First-principles data

PET-OMat-S (machine-learned potential) gives LaPt4In (Cmmm, No. 65) a bulk modulus of 142 GPa.
DFT (PBEsol) predicts that Zr6FeBi2 (P-62m, No. 189) has a formation energy of -0.38 eV/atom.
r2SCAN meta-GGA predicts that Ru2SiGe (P21) has a calculated band gap of 0.19 eV. Experimentally, RuSi0.5Ge0.5 (alloy, P213) has a band gap of 0.2 eV (electrical transport).
r2SCAN meta-GGA gives Ta5Cr4 (I4/mmm) (-2% biaxial strain in the (110) plane) a lattice constant a of 9.386 Å, a lattice constant c of 3.032 Å, a density of 13.85 g/cm³, a mean distance to the nearest neighbour of 2.570 Å, a shortest distance from Cr to its first shell of neighbours of 2.519 Å and a longest distance from Cr to its first shell of neighbours of 3.223 Å.
vdW-DF-C09 gives Sn2CuO3 (P21/m, No. 11) a density of states within about 0.4 eV of the Fermi level of 0.253 states/eV per atom and a largest spin moment on one atom of 0.001 μB.
PET-OMat-S (machine-learned potential) predicts that Pd4Pt3 (Imm2, No. 44) has a volume of 15.4 Å³/atom.
DFT (PBEsol) predicts that ZnGaAlSe4 (I-4) has a formation energy of -0.70 eV/atom.
HSE06@PBE gives LuF3 (Pm-3m, No. 221) (+2.4% axial strain along [001] at fixed cross-section) a calculated smallest direct gap of 9.514 eV.